compound & space group & system & method & remark & computed electronic band gap [eV] & measured \\
\hline
ScBiO4 & Cmmm & (010) biaxial strain, ε = +0.5% & HSE06 hybrid DFT & - & 1.78 & - \\
TiB & Pnma & +2.4% biaxial strain in the (010) plane, other dimensions held & mBEEF & - & 0.00 & unstrained TiB (Pnma): band gap 0 eV (a metal, no gap) \\
HfTiIn4Al6 & I-42m & - & v2-sregTM & - & 0.00 & - \\
1T-Nb2CS2 & - & shear strain of +2.25% between the [1-100] and [0001] directions & HSE06+D3(BJ) & - & 0.00 & unstrained Nb2CS2 (MXene): band gap 0 eV (a metal, no gap) \\
WMo3S2Te6 & Imm2 & - & HSE06 hybrid DFT & - & 0.89 & - \\
β-InSe & - & (0001) biaxial strain, ε = +1% & DFT-LDA & doubtful: the gap is so narrow that the bands may be crossed or inverted & 0.02 & unstrained InSe (P63/mmc): band gap 1.34 eV (single crystal, 17 K, optical absorption edge) \\
Hf2PtGe & P21/m & - & HISS & - & 0.00 & - \\
PdNi7Ge4 & P-3m1 & - & r2SCAN+rVV10 & - & 0.00 & - \\
UNi4Zn & F-43m & +0.8% biaxial strain in the (001) plane & r2SCAN meta-GGA & - & 0.00 & - \\
ordered Sn1.5Si1.5Pb & P3m1 & under an applied pressure of 3 GPa & MS2 & - & 0.00 & - \\
SbInO3 & Pnma & - & r2SCAN meta-GGA & - & 2.19 & - \\
LiNbTe2 & P63/mmc & - & r2SCAN meta-GGA & - & 0.62 & - \\
V2NiRh & Cmcm & under uniaxial strain of +3% in the [100] direction & HSE06 hybrid DFT & - & 0.00 & - \\
Ca3GeO & Imma & under uniaxial strain of +2% in the [100] direction & HSE03 & - & 0.41 & Ca3GeO (Imma): optical gap 0.8 eV (from a Tauc plot for a direct gap, at room temperature, by diffuse reflectance, on a pressed powder) \\
RhNi4 & I4/mmm & - & HSE06 hybrid DFT & - & 0.00 & - \\
NiGeOS & P4/nmm & - & PBEsol+DMFT & - & 0.00 & - \\
AuCu2GeTe4 & Aem2 & - & TASK & - & 0.00 & - \\
LiSc4Co2 & R-3m & - & HSE06 hybrid DFT & doubtful: it relaxed to a cell whose proportions differ from the given one's by over 8% & 0.00 & - \\
Mg2AuCu3 & R-3m & - & HSE06 hybrid DFT & - & 0.00 & - \\
GdOH & R-3m & +3% biaxial strain in the (0001) plane & HSE06 hybrid DFT & - & 3.77 & - \\
CdHgSSe & Ima2 & - & revTPSS & doubtful: the gap is so narrow that the bands may be crossed or inverted & 0.08 & - \\
Nb2Re7 & P-3m1 & same cell size and shape as V2Re7 & TM & - & 0.00 & - \\
Pt5Cu2Al7 & Cmmm & (001) biaxial strain, ε = -2.4% & r2SCAN meta-GGA & - & 0.00 & - \\
CSi5 & P3m1 & - & GGA-PBEsol & - & 0.00 & - \\
Mg2SnGe2O8 & C2/m & - & GW (G0W0@r2SCAN) & - & 5.37 & - \\
Ti6RuTeSe & P-62c & - & optB86b-vdW & - & 0.00 & - \\
C5H8Cl8Nb2O5 & P21/c & - & r2SCAN+D3(BJ)-ATM & - & 2.70 & - \\
Ba2FeCuO4 & C2/m & under an applied pressure of 4.5 GPa & GGA-PBEsol & - & 0.31 & - \\
CuIrNiAl & Pmmm & - & MS-B86bl & - & 0.00 & - \\
Ti5Pt3Ni2Ge5 & C2 & at 5 GPa & evGW@r2SCAN & - & 1.03 & - \\
La2S2HF & Pmmn & - & M08-HX & - & 5.36 & - \\
HgF & I4/mmm & under an applied pressure of 1.5 GPa & optPBE-vdW & - & 1.34 & - \\